Calculated properties

Formula & Space group & System & Functional & Remark & Result & experimental value \\
\hline
CTi2 & I41/amd, no. 141 & substitutional P on the C site (PC), substitution level 1/8 & DFT-LDA & doubtful: it includes the strain energy of another functional's geometry & substitution energy E_sub 0.8 eV & - \\
Ag5BaZn2(100) surface & Immm, no. 71 & 10.4 Å thick & BLYP & - & work function 2.6 eV & - \\
orthorhombic MgSiN2 & Pna21 & Cd substituting for Mg, 1 in 8 & DD-PBE0 & - & computed widest DOS gap near the Fermi level E_F 5.556 eV; computed electronic gap between occupied and empty levels 5.556 eV & undoped MgSiN2 (wurtzite-type superstructure, orthorhombic, Pna21): band gap 5.6 eV (powder, X-ray absorption and emission spectroscopy) \\
Al3Cu3Pt & R3m, no. 160 & substitutional Hg on the Al site (HgAl) (next to 9 Al and 3 Pt), substitution level 1/12 & r2SCAN meta-GGA & - & D(E) averaged from about 0.4 eV below to about 0.4 eV above E_F 0.331 states/eV per atom & - \\
O5TaV & Pmc21, no. 26 & neutral vacant Ta site (Va(Ta)), 28 atoms per supercell & r2SCAN meta-GGA & - & total spin magnetic moment of the cell 5.002 Bohr magnetons; maximum spin magnetic moment on a single atom 1.089 Bohr magnetons & - \\
CaCuY2 & P4/mmm, no. 123 & substitutional Li on the Cu site (LiCu), substitution level 1/8 & HSE06 hybrid DFT & - & substitution energy E_sub 0.8 eV & - \\
Mg3La3PdAu2 & P31m & - & r2SCAN meta-GGA & - & cell parameter a 7.899 Å; cell parameter along the c axis 4.174 Å & - \\
ordered Al0.5In0.25Ga0.25P0.75Sb0.25 & Amm2, no. 38 & - & GGA-PBEsol & - & atomic volume 24 Å^3/atom & - \\
CNTa2 & P-6m2, no. 187 & - & vdW-DF-C09 & - & D(E) averaged from about 0.4 eV below to about 0.4 eV above E_F 0.505 states/eV per atom & - \\
H6Mg2Sr & P4/mmm, no. 123 & neutral vacant Mg site (VMg), 72 atoms per supercell & DD-r2SCANH & doubtful: the moment doesn't fit the electron count, so bands are partly filled on this k-mesh & computed widest DOS gap near the Fermi level E_F 2.034 eV; computed electronic gap between occupied and empty levels 0.000 eV; total spin magnetic moment of the cell 1 Bohr magnetons; maximum spin magnetic moment on a single atom 0.738 Bohr magnetons & - \\
tetragonal YC2 & I4/mmm & - & r2SCAN meta-GGA & - & D(E) averaged from about 0.4 eV below to about 0.4 eV above E_F 0.250 states/eV per atom & - \\
Ir3Si & - & (101) film, about 11 Å thick, with Pt for the outermost Ir & optB88-vdW & - & computed electronic band gap 0.0 eV & - \\
HfTiMo2N4 & C2/m & (010) surface, 7.2 Å film & r2SCAN+rVV10 & - & D(E) averaged from about 0.2 eV below to about 0.2 eV above E_F 0.497 states/eV per atom & - \\
NiVO4 & C2/m & - & PBEsol+DMFT & - & largest screened d-shell local moment in the paramagnetic phase 0.742 Bohr magnetons; largest equal-time local magnetic moment of any d shell 1.393 Bohr magnetons; m*/m_band 2.272 & - \\
Si & Ia-3 & neutral Si vacancy, 32-atom cell, from the pure elements & GFN1-xTB (tight binding) & - & ΔE_f 1.3 eV & Si (Fd-3m): vacancy formation energy 4 eV (single crystal, approximate value, deduced from VH4 complex concentration, quenching of hydrogen-doped samples) \\
AgGaZn2(11-20) surface & R3m, no. 160 & 4.4 Å thick & r2SCAN meta-GGA & doubtful: it includes the strain energy of another functional's geometry & surface energy γ 0.8 J/m2 & - \\